Q: What does optB88-vdW give for Sr3Ag2 in R-3, no. 148?
A: The N(E) within ~0.4 eV of EF is 0.711 states/eV per atom.

Task: estimate the DFT-PBEsol result for a slab cut parallel to the (100) plane of TaNb8 (around 10 angstroms thick, outermost niobium swapped out for chromium).
Answer: spin polarization P close to the Fermi level 0.34 % and largest on-site spin moment 2.501 μB

Q: What does r2SCAN+SOC give for BaZnGa in Pnma, no. 62?
A: The N(E) within ~0.4 eV of EF is 0.640 states/eV per atom.

Task: estimate the DFT-r2SCAN result for RhSnTe in P2_1/c, no. 14 (remark: doubtful: the gap is so narrow that the bands may be inverted).
Answer: electron effective mass 0.34 m0

Task: estimate the DFT-PBEsol result for Pd-site Au in PtPdNi3 in C2/m, no. 12 (1 out of 6).
Answer: N(E) within ~0.4 eV of EF 1.463 states/eV per atom, spin polarization P close to the Fermi level -53.56 %, total spin magnetic moment of the cell 15.97 μB and largest on-site spin moment 0.791 μB

Q: What does DFT-HSE06 give for the (10-11) Sr4S3 surface in R-3m, no. 166 (7.3 Å thin film) (remark: doubtful)?
A: The N(E) within ~0.2 eV of EF is 0.404 states/eV per atom.

Task: estimate the OFR2 result for the (110) columbite titanium dioxide surface (10.5 Å thin film).
Answer: VBM depth below vacuum 7.08 eV
Experimentally, TiO2 (P42/mnm) has an ionisation energy of 8.2 eV ((110) face).

Q: What does DFT-r2SCAN give for HfWN2 in P-6, no. 174?
A: The unit cell dimension a is 5.231 Å and the unit cell dimension c is 5.827 Å.

Q: What does PET-MAD-S 1.6 (machine-learned potential) give for Sc3GaAl2N6 in Cm, no. 8?
A: The incompressibility is 157 GPa.

Task: estimate the DFT-HSE06 result for the (001) vanadium monoboride surface in Pnma, no. 62 (6.4 Å thin film) (remark: doubtful: it includes the strain energy of another functional's geometry).
Answer: E_surf 4.44 J m-2

Q: What does DFT (LDA) give for GeBi2S2Te2 in R3m, no. 160?
A: The mean atomic volume is 26.5 A^3/atom.

Q: What does DFT-r2SCAN give for Sc3MnRu2 in P4/mmm, no. 123?
A: The N(E) within ~0.4 eV of EF is 0.533 states/eV per atom, the spin polarization P close to the Fermi level is -25.97 % and the largest on-site spin moment is 3.619 μB.

Q: What does HSEsol give for CsAuClF2 in C2/m?
A: The computed band-gap energy is 2.65 eV.

Q: What does DFT-PBEsol give for the (010) Ga2BP3 surface in Cm, no. 8 (5.4 Å thin film)?
A: The E_surf is 1.01 J m-2.

Q: What does DFT-r2SCAN give for ScIrNiIn in F-43m, no. 216?
A: The N(E) within ~0.4 eV of EF is 0.571 states/eV per atom.

Q: What does DFT-HSE06 give for AgRh5Co6Al4 in Cm (remark: doubtful: it includes the strain energy of another functional's geometry)?
A: The excess enthalpy over a mechanical mixture of Pm Rh3Co3Al2 and Pm Ag3Co3Al2 is 28.20 meV/atom.

Q: What does DFT-PBEsol give for Ba3Cu3Si2 in R-3m, no. 166?
A: The N(E) within ~0.4 eV of EF is 0.384 states/eV per atom.

Task: estimate the PBEsol+DMFT result for the (100) surface of Hf2Ni2Au in P4/mbm (3.5 Å film).
Answer: largest persistent d-electron local moment in the paramagnet 0.055 μB, maximum short-time (τ = 0) d-shell moment 1.044 μB and effective mass enhancement 1.110

Task: estimate the DFT-r2SCAN result for Y-site Hf (next to 3 Si and 3 Te) in Y8Si3PTe4 in R-3m, no. 166 (1 out of 16).
Answer: N(E) within ~0.4 eV of EF 0.241 states/eV per atom

Q: What does r2SCAN+SOC give for a neutral Sc-on-Sn antisite defect in Sc2SnAs in R-3m, no. 166 (28-atom simulation cell, with respect to the elemental phases)?
A: The defect formation energy is 2.14 eV.

Task: estimate the PBEsol+SOC result for Sr3Fe2SnO9 in P-3m1, no. 164.
Answer: total magnetic moment per atom 0.51 Bohr magnetons per atom

Q: What does DFT-PBEsol give for the (11-20) MnCo3 surface in P-6m2, no. 187 (4.9 Å thin film) (remark: doubtful: the cells may differ in a second way, such as a distortion that only some of them made, so their differences needn't come from the stated change)?
A: The largest on-site spin moment is 3.781 μB.

Task: estimate the DFT-HSE06 result for the (010) surface of TiW2NbO8 in Cmm2 (3.4 Å film).
Answer: computed band-gap energy 0.00 eV

Task: estimate the BEEF-vdW result for neutral interstitial C in MgPd2Cu in P4/mmm, no. 123 (32-atom supercell).
Answer: N(E) within ~0.4 eV of EF 0.280 states/eV per atom